With GGA-PBEsol, we obtain for U4Sb4Bi3As in I-42m a magnetization M of 0.61 Bohr magnetons per atom.

Calculations on Mg2NiO4 in Imma with GW (G0W0@HSE06) yield a calculated largest eigenvalue gap in the neighborhood of the Fermi level of 3.021 eV and a calculated HOMO-LUMO gap of 3.021 eV.

Calculations on Zn4P2BrCl in I-4 with AM05 yield a directionally averaged hole effective mass (harmonic mean) of 0.809 m_0, a GH of 17.34 GPa, a polycrystalline Young's modulus (Hill) of 46.18 GPa, a maximum phonon frequency at Γ (simulation cell) of 404.5 cm^-1, a Hill-averaged Poisson ratio of 0.332 and an aggregate compressional wave velocity VP of 4.155 km/s.

With OFR2, we obtain for a scandium-on-calcium substitution in CaCu3S3 in R-3 (1 in 8) (remark: doubtful: it includes the strain energy of another functional's geometry) a substitution energy E_sub of -0.41 eV.

Calculations on the (010) facet of AgSn5 in Cmmm (22.0 Å film) with r²SCAN (remark: doubtful) yield a mean density of states in a window of roughly ±0.2 eV centred on EF of 0.424 states/eV per atom.

Calculations on the (110) surface of Nb2MoZn in P4/mmm (6.9 Å film) with r2SCAN+SOC yield a mean density of states in a window of roughly ±0.2 eV centred on EF of 0.890 states/eV per atom.

Calculations on the (10-10) surface of Ca3IrIn3Ge2 in P-62m (6.3 Å film) with GGA-PBEsol yield an electron work function of 3.56 eV.

Calculations on the (10-10) surface of Mo3Co3Al2 in R32 (4.0 Å film) with r2SCAN+rVV10 yield an electron work function of 4.35 eV.

Calculations on the neutral fluorine vacancy in ZrVO4F in C2/m (28-atom cell) with LDA yield a M_tot per cell of 0.983 μB and a highest spin magnetic moment among all atomic sites of 0.342 μB.

With r²SCAN, we obtain for the (100) surface of SrNiGe2 in Cmmm (8.3 Å film) a mean density of states in a window of roughly ±0.2 eV centred on EF of 0.557 states/eV per atom.

With GGA-PBEsol, we obtain for TaCoAl2 in P4/mmm an elastic-constant Debye temperature TD of 462.6 K.

With GGA-PBEsol, we obtain for the (100) surface of Sr5Se4Te in I4/m (14.9 Å film) a calculated direct gap Eg,dir of 2.014 eV.

With LDA, we obtain for a sheet of NbMoSe3Te in Pmn21 (1 layer) a mean density of states in a window of roughly ±0.2 eV centred on EF of 0.879 states/eV per atom.

With rVV10, we obtain for an atomically thin sheet of NbSn3S8 in P2/m (1 layer) (remark: doubtful: the cells may differ in a second way, such as a distortion that only some of them made, so their differences needn't come from the stated change) a mean density of states in a window of roughly ±0.2 eV centred on EF of 0.193 states/eV per atom.

With r²SCAN, we obtain for a chlorine-on-tellurium substitution (8-fold site) in Y7Au2Te2 in Imm2 (1 in 6) a unit-cell edge length a of 4.041 Å, a b-axis length of 15.60 Å, a unit-cell parameter c of 9.779 Å, an average bond length at the dopant site (8 nearest neighbors) of 3.233 Å and a change in average atomic volume of -0.676 %.

With HSE, we obtain for neutral tin on the lead site (next to 6 S) in Pb4SnS4Se in C2/m (30-atom cell) (remark: doubtful: the cells may differ in a second way, such as a distortion that only some of them made, so their differences needn't come from the stated change) a calculated largest eigenvalue gap in the neighborhood of the Fermi level of 0.667 eV and a calculated HOMO-LUMO gap of 0.667 eV.

Calculations on a neutral Zn-on-Cd antisite (site 3 of 3) in Cd3ZnSSe3 in Pm (32-atom cell) with r2SCAN0 yield a calculated largest eigenvalue gap in the neighborhood of the Fermi level of 2.528 eV and a calculated HOMO-LUMO gap of 2.528 eV.

Calculations on a neutral Sb-on-Rh antisite (11-fold site) in SrRh6SbAs3 in P-6m2 (33-atom cell) with r²SCAN yield an average outward breathing displacement of the defect's nearest neighbours of 0.048 Å and a largest displacement of a host atom of 0.371 Å.

Calculations on the (101) facet of Nb8Ru in I4/mmm (6.1 Å film) with WC yield an electron work function of 3.20 eV.

With r²SCAN, we obtain for KNi2Se2 in I4/mmm a cell volume per atom of 19.9 Å3/atom. In experiments on KNi2Se2 (I4/mmm), the volume is 20.49 Å³/atom (300 K, diffraction).

With GGA-PBEsol, we obtain for the neutral zinc vacancy (3-fold site) in LaZn3N3 in P6_3/mmc (42-atom cell, from the pure elements) a formation enthalpy of 3.43 eV.

With LDA, we obtain for neutral oxygen at an interstitial site in ordered Zr0.2Ti0.8S2 in P-3m1 (45-atom cell, from the pure elements) (remark: doubtful: it includes the strain energy of another functional's geometry) a formation enthalpy of -1.49 eV.

Calculations on a tin-on-tantalum substitution in TaNb2MoC2 in P3m1 (1 in 4) with LDA yield a mean density of states in a window of roughly ±0.4 eV centred on EF of 0.393 states/eV per atom.

Calculations on AuGaBrI3 in P1 with PET-OMat-S+D3(BJ) (machine-learned potential) yield a bulk modulus B0 of 12 GPa.